Computed values

A15 V3Ir (Pm-3n), -1.5% uniaxial strain parallel to [001] by PBEsol → volume 13.1 Å³/atom; vs lab value: unstrained V3Ir (Pm-3n): volume = 13.70 Å³/atom (diffraction)
orthorhombic HfIrPtAu (Pmmm) by LDA → volume 15.7 Å³/atom
trigonal Cd3Zn3S2Se4 (P3m1), +0.8% uniaxial strain parallel to [1-100] by Stillinger-Weber (force field) → volume 24.3 Å³/atom
rhombohedral GeBiSe3 (R-3) by LDA → volume 25.9 Å³/atom
cubic BaMgZn2 (Fm-3m) by r²SCAN → volume 25.7 Å³/atom
trigonal Ti3TaSn2 (P-3m1) by HSE06 → volume 17.9 Å³/atom
cubic VIr3 (Pm-3m), P = 6 GPa by MS2 → volume 13.4 Å³/atom; vs lab value: VIr3 (Pm-3m) at ambient pressure: volume = 13.83 Å³/atom (diffraction)
monoclinic ordered Ga0.25Al0.75As0.5P0.25Sb0.25 (Pm) by r²SCAN → volume 23.8 Å³/atom
monoclinic LaNbS4 (C2/c) by PBEsol → volume 22.6 Å³/atom
NiSnF6 (R-3) by LDA → volume 11.7 Å³/atom; vs lab value: volume = 13.18 Å³/atom (diffraction)
rhombohedral Sc6YInO12 (R-3) by r²SCAN → volume 12.5 Å³/atom
tetragonal NaAg4Br5 (I4/mmm), (001) plane strained biaxially by -1.6% by GFN1-xTB (tight binding) → volume 24.4 Å³/atom